Computed values

1. scandium yttrium gallium nitride (Sc$_{3}$Y$_{2}$Ga$_{2}$N$_{7}$) (space group R3m), -1.2% (0001) biaxial strain: HSE06 hybrid DFT calculated VBM–CBM gap 1.38 eV
2. Y$_{7}$Ni$_{2}$TeSe (space group Imm2): r2SCAN meta-GGA calculated VBM–CBM gap 0.00 eV
3. MgZnSSe (space group P6$_{3}$mc): Hartree-Fock calculated VBM–CBM gap 9.56 eV
4. WInO4 (space group P-3m1), -3% biaxial strain in the (10-10) plane: HSE06 hybrid DFT calculated VBM–CBM gap 4.65 eV
5. SNF (space group P-42$_{1}$c): evGW0@r2SCAN calculated VBM–CBM gap 6.17 eV
6. orthorhombic-I ZrO2 (space group Pbca), +1.5% shear strain between [010] and [001]: GW (G0W0@r2SCAN) calculated VBM–CBM gap 5.30 eV [expt.: unstrained ZrO2 (P21/c): band gap = 5.5 eV]
7. barium manganese copper silicide (Ba$_{4}$MnCuSi$_{6}$) (space group Fmm2): HSE06 hybrid DFT (remark: not the ground state) calculated VBM–CBM gap 0.00 eV
8. Nb-Pb compound Nb$_{5}$Pb (space group Cmmm): HSE06 hybrid DFT calculated VBM–CBM gap 0.00 eV